Q: What does PBEsol0 give for Ag substituting for Cu in YCuSTe (R-3m) (25% Ag)?
A: The theoretical largest gap near E_F is 2.678 eV and the theoretical energy separation between the highest filled and lowest empty states is 2.678 eV.

Task: estimate the evGW0@r²SCAN result for a neutral S-on-Te antisite (site 5 of 7) in W4STe7 (Pm) (24-atom cell).
Answer: theoretical largest gap near E_F 1.031 eV and theoretical energy separation between the highest filled and lowest empty states 1.031 eV

Task: estimate the r2SCAN meta-GGA result for Rb2Ba3Cu2Sb2S10 (P-1).
Answer: theoretical largest gap near E_F 1.565 eV and theoretical energy separation between the highest filled and lowest empty states 1.565 eV

Task: estimate the HSE06 hybrid DFT result for P-site Si (SiP) in a sheet of germanium phosphide (sublattice concentration 1/18).
Answer: theoretical largest gap near E_F 0.972 eV, theoretical energy separation between the highest filled and lowest empty states 0.972 eV, total magnetic moment per cell 1 Bohr magnetons and maximum local spin moment 0.225 Bohr magnetons

Task: estimate the DFT (PBEsol) result for Au-site Ni (NiAu) in Rb3AuSn4 (Pmmn) (sublattice concentration 1/4).
Answer: theoretical largest gap near E_F 0.333 eV and theoretical energy separation between the highest filled and lowest empty states 0.000 eV

Task: estimate the HSE06 hybrid DFT result for a neutral Se monovacancy (VSe) (site 4 of 6) in CdHg2Zn3Se6 (Pmm2) (24 atoms per supercell).
Answer: theoretical largest gap near E_F 1.306 eV and theoretical energy separation between the highest filled and lowest empty states 1.306 eV

Task: estimate the r2SCAN meta-GGA result for an ultrathin sheet of TaOI2.
Answer: theoretical largest gap near E_F 1.233 eV and theoretical energy separation between the highest filled and lowest empty states 1.233 eV

Task: estimate the HSE06 hybrid DFT result for Br-site Cl (ClBr) in NaO2Br (P21/c) (12.5% Cl doping).
Answer: theoretical largest gap near E_F 3.777 eV and theoretical energy separation between the highest filled and lowest empty states 3.777 eV

Task: estimate the HSE06 hybrid DFT result for Po-site Sb (SbPo) in FrLiZnPo2 (I-4m2) (sublattice concentration 1/10).
Answer: theoretical largest gap near E_F 0.706 eV, theoretical energy separation between the highest filled and lowest empty states 0.706 eV, total magnetic moment per cell 1 Bohr magnetons and maximum local spin moment 0.334 Bohr magnetons

Task: estimate the MS-B86bl result for Cd-site Ag (AgCd) (site 3 of 4) in Cd4Zn2SeTe5 (P1) (sublattice concentration 1/8).
Answer: theoretical largest gap near E_F 0.582 eV and theoretical energy separation between the highest filled and lowest empty states 0.000 eV

Task: estimate the HSE06 hybrid DFT result for P-site O (OP) (site 2 of 2) in Al2NP (P3m1) (sublattice concentration 1/8).
Answer: theoretical largest gap near E_F 0.405 eV and theoretical energy separation between the highest filled and lowest empty states 0.000 eV

As measured, undoped GaSb (zincblende, F-43m) has a band gap of 0.81 eV (4 K).
Q: What does HSE06 hybrid DFT give for Ga-site Na (NaGa) in zinc-blende gallium antimonide (F-43m) (sublattice concentration 1/16)?
A: The theoretical largest gap near E_F is 0.425 eV and the theoretical energy separation between the highest filled and lowest empty states is 0.000 eV.

Q: What does DD-RSH-CAM give for Na substituting for Ca (site 2 of 2) in CaBiO3 (R3) (25% Na)?
A: The theoretical largest gap near E_F is 1.618 eV and the theoretical energy separation between the highest filled and lowest empty states is 0.000 eV.

Task: estimate the rVV10 result for vanadium-site Ti (Ti_V) in VTe2H (R3m) (sublattice concentration 1/13).
Answer: theoretical largest gap near E_F 0.590 eV and theoretical energy separation between the highest filled and lowest empty states 0.000 eV

Experimentally, undoped Al2SiO5 (kyanite, P-1) has a band gap of 9.4 eV (300 K, normal-incidence specular reflectance).
Task: estimate the PBE0 result for Al-site Cd (CdAl) (site 2 of 4) in kyanite (Al2SiO5) (P-1) (sublattice concentration 1/8).
Answer: theoretical largest gap near E_F 5.284 eV, theoretical energy separation between the highest filled and lowest empty states 1.803 eV, total magnetic moment per cell 1 Bohr magnetons and maximum local spin moment 0.480 Bohr magnetons

As measured, undoped SiO2 (quartz, P3121) has a band gap of 9.0 eV (approximate).
Q: What does DFT (PBEsol) give for Si-site Be (BeSi) in alpha-cristobalite silica (P41212) (sublattice concentration 1/8)?
A: The theoretical largest gap near E_F is 4.941 eV and the theoretical energy separation between the highest filled and lowest empty states is 0.197 eV.

Q: What does optB86b-vdW give for a neutral Y self-interstitial (Y_i) in YLuF6 (Fm-3m) (32 atoms per supercell)?
A: The theoretical largest gap near E_F is 5.159 eV and the theoretical energy separation between the highest filled and lowest empty states is 0.733 eV.

Q: What does HSE06+D3(BJ) give for a neutral In monovacancy (VIn) (next to 1 Ga and 3 S) in InGaSSe (R3m) (32 atoms per supercell)?
A: The theoretical largest gap near E_F is 1.230 eV, the theoretical energy separation between the highest filled and lowest empty states is 0.000 eV, the total magnetic moment per cell is 1 Bohr magnetons and the maximum local spin moment is 0.168 Bohr magnetons.

Q: What does r²SCAN+rVV10 give for In-site Pb (PbIn) in Ag2InAlTe4 (I-4) (sublattice concentration 1/5)?
A: The theoretical largest gap near E_F is 0.726 eV and the theoretical energy separation between the highest filled and lowest empty states is 0.095 eV.

Task: estimate the AM05 result for Bi substituting for Pb (site 1 of 4) in Pb7Se2Te5 (P-1) (1 in 14).
Answer: theoretical largest gap near E_F 0.546 eV and theoretical energy separation between the highest filled and lowest empty states 0.000 eV

Task: estimate the HISS result for Nb substituting for Ge in Cu2ZnGeTe4 (I-42m) (1 in 5) (remark: doubtful).
Answer: theoretical largest gap near E_F 1.254 eV and theoretical energy separation between the highest filled and lowest empty states 1.254 eV

Experimentally, undoped GeO2 (rutile, P42/mnm) has a band gap of 4.68 eV (10 K, optical absorption).
Q: What does HISS give for Ge-site Bi (BiGe) in germanium dioxide (Ama2) (sublattice concentration 1/12)?
A: The theoretical largest gap near E_F is 2.653 eV, the theoretical energy separation between the highest filled and lowest empty states is 2.239 eV, the total magnetic moment per cell is 1 Bohr magnetons and the maximum local spin moment is 0.302 Bohr magnetons.

Q: What does HSE06 hybrid DFT give for O substituting for N (site 4 of 6) in Sc2In3AlN6 (Pmm2) (1 in 12) (remark: doubtful: the k-mesh, or the interpolation on it, may be too coarse)?
A: The theoretical largest gap near E_F is 1.900 eV.

Q: What does evGW0@r²SCAN give for a neutral C monovacancy (VC) in YC3O6H3 (R3m) (26 atoms per supercell)?
A: The theoretical largest gap near E_F is 4.178 eV and the theoretical energy separation between the highest filled and lowest empty states is 4.178 eV.

Task: estimate the mBEEF result for Ge substituting for Al in In2Ga2AlN5 (Cm) (25% Ge).
Answer: theoretical largest gap near E_F 0.945 eV and theoretical energy separation between the highest filled and lowest empty states 0.000 eV

Q: What does HSE06 hybrid DFT give for Br-site Se (SeBr) (site 2 of 3) in CsRbLi2Br4 (Amm2) (sublattice concentration 1/16)?
A: The theoretical largest gap near E_F is 2.853 eV, the theoretical energy separation between the highest filled and lowest empty states is 1.778 eV, the total magnetic moment per cell is 1 Bohr magnetons and the maximum local spin moment is 0.631 Bohr magnetons.

Q: What does DD-RSH-CAM give for neutral antisite P on the N sublattice (PN) (site 1 of 2) in Ga7N2P2As3 (P1) (28 atoms per supercell)?
A: The theoretical largest gap near E_F is 1.305 eV and the theoretical energy separation between the highest filled and lowest empty states is 1.305 eV.

Q: What does N12-SX give for MgS2O7 (P-1)?
A: The theoretical largest gap near E_F is 8.229 eV and the theoretical energy separation between the highest filled and lowest empty states is 8.229 eV.

Task: estimate the HSE06 hybrid DFT result for Tl-site Pb (PbTl) in Tl2ZrBr6 (R-3) (sublattice concentration 1/8).
Answer: theoretical largest gap near E_F 3.303 eV, theoretical energy separation between the highest filled and lowest empty states 0.000 eV, total magnetic moment per cell 1 Bohr magnetons and maximum local spin moment 0.177 Bohr magnetons

Task: estimate the DD-r²SCANH result for Mg-site Cu (CuMg) in magnesium aluminate spinel (12.5% Cu doping) (remark: doubtful: the run may have ended in a false, metastable or unconverged electronic or spin state).
Answer: theoretical largest gap near E_F 4.853 eV, theoretical energy separation between the highest filled and lowest empty states 0.000 eV and maximum local spin moment 0.743 Bohr magnetons

Task: estimate the DFT (PBEsol) result for As-site Si (SiAs) (site 6 of 6) in AlBAs2 (P1) (sublattice concentration 1/24).
Answer: theoretical largest gap near E_F 0.265 eV and theoretical energy separation between the highest filled and lowest empty states 0.000 eV

Experiment gives undoped SrTiO3 (perovskite, I4/mcm) a band gap of 3.26 eV (single crystal, 3 K, optical absorption).
Q: What does PBEsol0 give for Sr-site Lu (LuSr) in antiferrodistortive strontium titanate (sublattice concentration 1/8)?
A: The theoretical largest gap near E_F is 3.659 eV and the theoretical energy separation between the highest filled and lowest empty states is 0.000 eV.